Simulation summary

Sn<sub>13</sub>La<sub>5</sub> (Immm); DFT (r2SCAN); volume 29.3 Å³/atom
V3CoNi2 (P4/mmm); DFT (r2SCAN); volume 11.6 Å³/atom
Pu2PoO6 (P-3m1); DFT (r2SCAN); volume 13.2 Å³/atom
Np<sub>2</sub>N<sub>3</sub> (Ia-3); DFT (r2SCAN); volume 15.3 Å³/atom [measured: volume 15.10 Å³/atom (298 K, diffraction)]
V6PtAu (Pm-3); DFT (r2SCAN); volume 14.2 Å³/atom
Pt<sub>2</sub>Rh<sub>5</sub>Mo (Pbam); DFT (r2SCAN); volume 14.3 Å³/atom
SrYIn (P4/nmm); DFT (r2SCAN); volume 36.1 Å³/atom
PtRhNi<sub>2</sub>W (P2<sub>1</sub>/m); DFT (r2SCAN); volume 13.1 Å³/atom
15R-barium manganite; r2SCAN+U; volume 13.2 Å³/atom [measured: BaMnO3 (P63/mmc): volume 13.54 Å³/atom (diffraction)]
Sn<sub>2</sub>Ag<sub>9</sub>Sr (R-3m); DFT (r2SCAN); volume 20.8 Å³/atom
InZnPd (I4/mmm); DFT (r2SCAN); volume 17.5 Å³/atom
Hf3AuC2 (P63/mmc); DFT (r2SCAN); volume 15.1 Å³/atom
C<sub>5</sub>H<sub>4</sub>CaN<sub>2</sub>O<sub>5</sub> (P2<sub>1</sub>/c); r2SCAN+rVV10; volume 9.5 Å³/atom [measured: volume 9.88 Å³/atom (295 K, diffraction)]
IrEu<sub>2</sub>LiO<sub>6</sub> (P2<sub>1</sub>/c); DFT (r2SCAN); volume 11.8 Å³/atom [measured: volume 11.73 Å³/atom (diffraction)]
PaTaVO6 (P-31c); r2SCAN+U; volume 12.8 Å³/atom
Cs2Sr2NpO6 (C2/m); r2SCAN+U; volume 21.4 Å³/atom